Simulation summary

formula & space group & case & expt. & theory & remark & result \\
\hline
YTlTe2 & I4/mcm & on the lattice of ScTlTe2 & - & PBE0 & - & calculated minimum direct band gap 1.947 eV \\
Ba3Sn2TiO9 (barium tin titanium oxide) & P4/mmm, No. 123 & (100) in-plane biaxial strain of +0.8% & - & PBEsol & - & effective mass of electrons 0.24 m_0 \\
SSeSi & P3m1, No. 156 & - & - & optB88-vdW & - & bulk modulus B 43 GPa \\
YNbC2 (yttrium niobium carbide) & R-3m, No. 166 & - & - & PBEsol & - & minimum optical phonon frequency ω_min at the Γ point (imaginary modes negative) 160.6 cm⁻¹ \\
In2GaPAs2 & P3m1 & +3% uniaxial strain along [0001] & - & PBE & - & strain energy E_s 7.369 meV per atom; uniaxial stress (+ tensile, − compressive) 2.889 GPa \\
tetragonal O3PbTi & - & - & - & PBE & doubtful: it relaxed to a cell whose proportions differ from the given one's by over 8% & effective mass of electrons 0.94 m_0 \\
reidite-type HfO4Si & - & - & HfO4Si (hafnon (zircon structure), I41/amd): formation enthalpy = -2050.6 kJ/mol, or -3.5422 eV/atom (298 K, drop solution calorimetry) & SevenNet-0+D3(BJ) (machine-learned potential) & - & formation energy from the elements -3.25 eV/atom \\
CoFO3Se & P21/c, No. 14 & - & - & PBE+U & - & largest local magnetic moment (spin contribution) 3.110 μ_B \\
Al8Te3Se3S2 & P3m1 & - & - & LDA & doubtful: it includes the strain energy of another functional's geometry & formation energy from the elements -0.56 eV/atom \\
Al2MgS2Se2 & R-3m, No. 166 & (0001) plane strained biaxially by -2.4%, remaining dimensions unchanged & - & PBE+D3(BJ) & - & minimum optical phonon frequency ω_min at the Γ point (imaginary modes negative) 42.01 cm⁻¹ \\
TaNbP2 & Pm & - & - & PET-OMAD-S (machine-learned potential) & - & minimum optical phonon frequency ω_min at the Γ point (imaginary modes negative) 18.41 cm⁻¹ \\
intermetallic Lu4PtAuAg2 & R-3m, No. 166 & - & - & PET-OMAD-S (machine-learned potential) & - & cell volume per atom 20.9 Å^3/atom \\
TaWN2 (tantalum tungsten nitride) & Pmm2, No. 25 & (010) in-plane biaxial strain of +3% & - & PBE & - & minimum optical phonon frequency ω_min at the Γ point (imaginary modes negative) 97.70 cm⁻¹ \\
PbSi5 (lead silicide) & P3m1, No. 156 & - & - & PBEsol & - & cell volume per atom 22.7 Å^3/atom \\
Cs2SrV4O12 (cesium strontium vanadium oxide) & P4/mmm, No. 123 & +3% axial strain along [001] at fixed cross-section & - & GLLB-SC & doubtful & m_h* (harmonic average over directions) 3.542 m_0 \\
zinc-blende GaAs & F-43m & - & bulk modulus = 75 GPa (cubic) & PBE+rVV10L & - & bulk modulus B 64 GPa \\
elpasolite Cs2F6InK & Fm-3m, No. 225 & [110], [001] shear strain component = +1.5% & - & PBE & - & strain energy E_s 0.179 meV per atom; shearing stress (τ) 0.169 GPa \\
WS2 (tungsten sulfide) & - & two-dimensional crystal, biaxial in-plane strain ε = -1% & - & PBEsol & - & ionization potential 5.58 eV \\
Li2MnF4 (lithium manganese fluoride) & Cmmm, No. 65 & (001) in-plane biaxial strain of +2% & - & PBEsol & - & unit-cell edge length a 5.852 Å; length of lattice vector b 8.771 Å; cell parameter along the c axis 3.120 Å; D_calc 3.004 g cm⁻³; average distance from each atom to its closest neighbor 1.905 Å; shortest Li–X distance (X in the first shell) 1.845 Å \\
P4S5 & P21/m & - & volume = 23.20 Å³/atom (diffraction) & rev-vdW-DF2 & - & cell volume per atom 22.5 Å^3/atom \\
ordered Zr0.5Hf0.5O2 & P21/c, No. 14 & - & - & r2SCAN & - & cell volume per atom 12.7 Å^3/atom \\
intermetallic LiWRu2 & Fm-3m, No. 225 & - & - & PBEsol & - & cell volume per atom 13.4 Å^3/atom \\
LuCrGe2 & Cmcm & - & - & PET-OMat-S (machine-learned potential) & - & formation energy from the elements -0.21 eV/atom \\
ordered W0.75Mo0.25Se2 & P-6m2, No. 187 & - & - & rVV10 & - & cell volume per atom 21.4 Å^3/atom \\